Simulation summary

* CdSiP2 (space group I-42d): evGW0 computed electronic band gap 2.19 eV; vs measured: band gap = 2.2 eV (chalcopyrite, 298 K)
* Mo2TeSe3 (space group P3m1): r²SCAN+D4 computed electronic band gap 0.76 eV; vs measured: Mo2TeSe3 (alloy, P63/mmc): optical gap = 1.42 eV (1 layer, photoluminescence peak)
* BaLa2MgO5 (space group Immm, #71): HSE06 computed electronic band gap 4.00 eV
* AsCaRb (space group P4/nmm, #129): r²SCAN computed electronic band gap 1.85 eV
* AgAlMg2Te4 (space group I-42m, #121): HSE06 computed electronic band gap 2.63 eV
* ordered TiGe0.125Si0.875 (space group P-1, #2): OFR2 computed electronic band gap 0.00 eV
* CuF6Sb (space group R-3, #148): r²SCAN computed electronic band gap 0.00 eV
* CoSbTe (space group P2_13, #198): HSE06 computed electronic band gap 0.84 eV
* GaGeO3 (space group P2_1/c, #14): HSE06 computed electronic band gap 3.81 eV
* Mg2Te3Zn (space group Cc, #9): HSE06 computed electronic band gap 2.92 eV
* H2Si (space group Cmcm, #63): HSE06 computed electronic band gap 4.09 eV
* BaPdS2 (space group Cmcm, #63): r²SCANh computed electronic band gap 1.13 eV
* Cu2MgSiTe4 (space group I-42m, #121): HSE06 computed electronic band gap 1.57 eV
* B2O3-II: HSE06 computed electronic band gap 10.64 eV; vs measured: B2O3 (α, hexagonal, P3121): band gap = 9.0 eV
* GaIrLa2 (space group P2_1/m, #11): r²SCAN computed electronic band gap 0.00 eV
* CaO40Pd7Se16 (space group P-1, #2): HSE06+D3 computed electronic band gap 3.04 eV
* Ba3O6Sb2 (space group P-1, #2): G0W0 with spin-orbit coupling computed electronic band gap 4.69 eV
* BGeLaO5 stillwellite (space group P3_1, #144): HSE06 computed electronic band gap 6.09 eV
* AgCuZnSiTe4 (space group Pc): HSE06 computed electronic band gap 1.74 eV
* 10H-SZn: HSE06 computed electronic band gap 3.39 eV; vs measured: SZn (zincblende, F-43m): band gap = 3.8 eV (direct)
* In31PtS32 (space group P1, #1): HSE06 computed electronic band gap 1.38 eV
* Fe3Pd4 (space group I4/mmm, #139): r²SCAN computed electronic band gap 0.00 eV
* AsBiCd2O6 (space group Cmc2_1, #36): r²SCAN computed electronic band gap 2.78 eV
* InNaTe2 (space group I4/mcm, #140): DD-r²SCANH with spin-orbit coupling computed electronic band gap 1.46 eV
* CaO3Zr (space group Cmcm, #63): HSE06 computed electronic band gap 5.21 eV
* Cr2MgSe4 (space group Fd-3m, #227): r²SCAN computed electronic band gap 1.17 eV
* TlAgS (space group Pnma): HSE06 computed electronic band gap 1.10 eV
* SSiTe (space group C2/m, #12): HSE06 with spin-orbit coupling computed electronic band gap 1.89 eV
* ErNbN2 (space group Pnma): r²SCAN (remark: 4f levels left out) computed electronic band gap 0.00 eV
* Cd9Mg2Sr (space group I4_1/amd, #141): GGA-PBEsol computed electronic band gap 0.00 eV
* orthorhombic-I O2Zr: r²SCAN0 computed electronic band gap 6.59 eV; vs measured: O2Zr (phase not stated): band gap = 5.7 eV (approximate)
* Ti6CN2 (space group P42/mnm): HSE06 computed electronic band gap 0.00 eV